DFT results

When unstrained SbSI (paraelectric orthorhombic Pnma) is measured, the band gap is 1.89 eV (single crystal, 300 K, optical absorption spectroscopy). According to rev-vdW-DF2, paraelectric SbSI [No. 62] (uniaxial [010] strain of +1.2%) has a calculated VBM–CBM gap of 1.5 eV.

According to GW (G0W0 from PBE), LiSbO2 [No. 99] (uniaxial [110] strain of +1.6%) has a calculated VBM–CBM gap of 2.3 eV.

According to PBE0, SnSi2O6 [No. 21] has a calculated VBM–CBM gap of 5.9 eV.

Experimentally, GaAlO3 (alloy, R-3c) has a band gap of 6.45 eV (film, XPS energy-loss onset). According to HSEsol, monoclinic GaAlO3 (uniaxial [100] strain of -0.8%) has a calculated VBM–CBM gap of 5.2 eV.